Simulation summary

Task: estimate the GFN1-xTB (tight binding) result for Ga$_{4}$Al$_{3}$As$_{7}$ (No. 8) (biaxially strained by -2.4% in the (100) plane).
Answer: volume 22.3 Å³ per atom

When unstrained SiC (3C, F-43m) is measured, the smallest direct gap is 5.8 eV (X5v-X1c critical point transition, assigned with band calculation, reflectivity).
Task: estimate the HSE06@PBE result for 6H-SiC (No. 186) (biaxially strained by +0.5% in the (0001) plane).
Answer: computed smallest direct gap 4.178 eV

When unstrained VO (Fm-3m) is measured, the volume is 8.57 Å³/atom (diffraction).
Q: What does PBE+U give for VO (No. 166) (-0.5% strain applied along the [0001] axis)?
A: The volume is 10.5 Å³ per atom.

Task: estimate the PET-OMAD-S+D3(BJ) (machine-learned potential) result for W$_{2}$Mo$_{2}$S$_{7}$Se (No. 6) (-3% strain applied along the [010] axis).
Answer: volume 16.4 Å³ per atom

Q: What does rigid-ion Morse (force field) give for SnGeO4 (Cmmm)?
A: The volume is 10.6 Å³ per atom.

Task: estimate the PBEsol result for body-centered cubic Au.
Answer: density of states within about 0.2 eV of the Fermi level 0.296 states/eV per atom and mean Fermi velocity 13.59 10⁵ m/s

Task: estimate the WC result for VNbN$_{2}$ (No. 156) (pressurized to 1.5 GPa).
Answer: computed band gap 0.00 eV

Q: What does PBEsol give for Cd$_{3}$ZnS$_{4}$ (No. 215) (biaxially strained by -1% in the (001) plane) (remark: doubtful)?
A: The mean electronic relative permittivity is 6.360.

Task: estimate the PBEsol result for In$_{4}$GaP$_{4}$As (No. 8).
Answer: computed smallest direct gap 0.395 eV

Task: estimate the MACE-MPA-0 (machine-learned potential) result for B2 TiZn (No. 221) (CsCl-type input structure).
Answer: volume 15.5 Å³ per atom

Task: estimate the LDA result for AuN2 (Fmmm).
Answer: volume 13.4 Å³ per atom

Task: estimate the MACE-MPA-0+D3(BJ) (machine-learned potential) result for LuScTa$_{2}$O$_{8}$ (No. 3) (-2% strain applied along the [001] axis).
Answer: energy relative to the unstrained cell 3.122 meV/atom and uniaxial stress, positive in tension -4.112 GPa

Task: estimate the PBEsol result for CSi$_{2}$O$_{6}$ (No. 21) (pressurized to 2 GPa).
Answer: volume 11.5 Å³ per atom

Task: estimate the LDA result for LiOH (P4/nmm) (+2% biaxial strain in the (001) plane).
Answer: mean electron effective mass 0.66 electron masses

Task: estimate the PBEsol result for In$_{3}$GaAl$_{2}$Sb$_{6}$ (No. 115) (biaxially strained by +2% in the (001) plane, cell otherwise fixed) (remark: without LO-TO splitting).
Answer: highest zone-center phonon frequency 297 cm⁻¹

Task: estimate the GFN1-xTB (tight binding) result for SnSi$_{2}$Ge$_{3}$ (No. 44) (-0.5% strain applied along the [001] axis).
Answer: energy relative to the unstrained cell 0.122 meV/atom and uniaxial stress, positive in tension -0.305 GPa

Task: estimate the PBEsol result for Zn$_{8}$S$_{7}$Se (No. 156).
Answer: volume 19.6 Å³ per atom

Q: What does PBE0@PBE give for Na$_{2}$AlInSi$_{4}$O$_{12}$ (No. 5) (biaxially strained by +1.2% in the (001) plane)?
A: The computed band gap is 6.69 eV.

Task: estimate the PET-MAD-S 1.6 (machine-learned potential) result for Pb2SnHgTe4 (P4/mmm) (+3% biaxial strain in the (110) plane).
Answer: energy relative to the unstrained cell 15.29 meV/atom and mean in-plane stress, positive in tension 2.287 GPa

Q: What does MACE-MPA-0 (machine-learned potential) give for brownmillerite Sr$_{2}$In$_{2}$O$_{5}$ (+1.6% [100] uniaxial strain, lateral dimensions fixed)?
A: The energy relative to the unstrained cell is 1.688 meV/atom and the uniaxial stress, positive in tension is 2.075 GPa.

Task: estimate the PBEsol result for Fe$_{6}$PtNi (No. 123) (biaxially strained by -2.25% in the (110) plane).
Answer: volume 11.6 Å³ per atom

Q: What does SevenNet-0 (machine-learned potential) give for LaFeGe (P-62m)?
A: The elastic constant C44 is 32.87 GPa, the Poisson's ratio (Hill average) is 0.372, the longitudinal speed of sound in a polycrystal is 3.283 km/s, the transverse speed of sound in a polycrystal is 1.481 km/s and the elastic Debye temperature is 181.0 K.

Q: What does optB88-vdW give for CdMg$_{5}$Te$_{6}$ (No. 5)?
A: The hole mass (harmonic mean over directions) is 0.526 m_e.

Q: What does PBE give for TaW (No. 166)?
A: The density is 17.76 g/cm³, the mean distance to the nearest neighbour is 2.797 Å, the lattice constant a is 9.192 Å and the lattice constant c is 5.593 Å.

Q: What does HSE06 give for Cs$_{2}$PtF$_{6}$ (No. 164)?
A: The computed band gap is 4.80 eV.

Task: estimate the rev-vdW-DF2 result for In$_{3}$AlB$_{2}$N$_{6}$ (No. 38) (remark: doubtful: the gap is so narrow that the bands may be crossed or inverted).
Answer: computed band gap 0.03 eV

Q: What does GW (G₀W₀@PBE) give for Ru$_{4}$Ge$_{3}$C (No. 146) (remark: doubtful: the step to a band edge, which was taken from another method's bands, may not hold here)?
A: The computed smallest direct gap is 0.214 eV.

Q: What does PBEsol give for AlInN$_{2}$ (No. 8) (biaxially strained by -0.75% in the (001) plane) (remark: without LO-TO splitting)?
A: The highest zone-center phonon frequency is 701 cm⁻¹.

Experiment gives Mg2Pb (Fm-3m) a volume of 26.62 Å³/atom (diffraction).
Q: What does PBE give for antifluorite Mg$_{2}$Pb?
A: The volume is 27.5 Å³ per atom.

Task: estimate the LDA result for Au7Zn (P2/m) (-1.5% uniaxial strain along [010]).
Answer: density of states within about 0.2 eV of the Fermi level 0.283 states/eV per atom

Q: What does PBEsol give for Zn$_{2}$SSe (No. 115)?
A: The computed smallest direct gap is 1.368 eV.

In the lab, unstrained AuBr (P42/ncm) shows a volume of 28.02 Å³/atom (diffraction).
Task: estimate the PBE+D4 result for P-AuBr (-4.5% strain applied along the [100] axis).
Answer: volume 27.1 Å³ per atom